Simulation summary

AgCuIn2Se3S (P1) was studied in MACE-MPA-0 (machine-learned potential), where its cell volume per atom equals 26.2 Å3/atom.
Within PBEsol, WNb2C2Si (P63/mmc) is found to have a density of 9.363 g/cm^3, a mean distance to the closest neighbouring atom of 2.260 Å, an a of 3.109 Å, a lattice constant c of 17.87 Å and an average of the 3 shortest interatomic distances from the Nb site of 2.172 Å.
SrLaNaSSe2 (Cmcm) was studied in r²SCAN, where its conduction-band effective mass equals 0.63 mₑ.
SrPd3Au2 (Cmmm) was studied in r²SCAN, where its cell volume per atom equals 19.7 Å3/atom.
Within TASK, RbIrS2 (R-3m) is found to have a calculated minimum vertical band gap of 1.513 eV.
Within r²SCAN, Al3GaO6 (Pc) (under uniaxial strain of -1% in the [010] direction) is found to have a calculated energy gap of 5.35 eV. As measured, Al3GaO6 (alloy, R-3c) has a band gap of 7.88 eV (film, XPS energy-loss onset).
CuHg2AlSe4 (I-4) (on the lattice of CuHg2AlS4) was studied in mBEEF, where its calculated minimum vertical band gap equals 0.695 eV.
Mn4Al3Si (P4/mmm) (under biaxial strain of +1.5% in the (001) plane) was studied in PBEsol, where its magnetic moment per atom equals 0.77 μB/atom.
Within HSE06, Cs3FI2 (P-3m1) is found to have a calculated minimum vertical band gap of 4.773 eV.
Cs2SrF4 (I4/mmm) (+1% biaxial strain in the (001) plane) was studied in HISS+SOC, where its calculated minimum vertical band gap equals 8.601 eV, its total energy per atom referenced to zero strain equals 1.006 meV atom⁻¹ and its average in-plane normal stress (+ tensile, − compressive) equals 0.654 GPa.
Within LDA, Cd5SSe4 (I4/mmm) is found to have an average DOS within approximately ±0.2 eV of the Fermi level of 0.317 states/eV per atom.
Within PET-OMat-S (machine-learned potential), Pt4AlGa3 (Im-3m) is found to have a highest Γ-point phonon frequency of the simulation cell of 218.5 cm^-1.